| crystal | symmetry | theory | result | experimental value |
|---|---|---|---|---|
| rocksalt SrS | Fm3̄m | SCAN | volume per atom 27.5 Å³ per atom | volume = 27.27 Å³/atom (diffraction) |
| RbAsS3 | Immm | M06-SX | calculated band-gap energy 2.87 eV | - |